Calculated properties

At the HSEsol level, Sr(NO3)2 (strontium nitrate) (Pa-3) shows a calculated E_g of 6.00 eV.

At the B3LYP level, KCu3S2 (C2/m) (remark: it relaxed far from the starting structure) shows a calculated E_g of 1.82 eV. Experimentally, it has a band gap of 1.46 eV (powder, UV-vis absorption).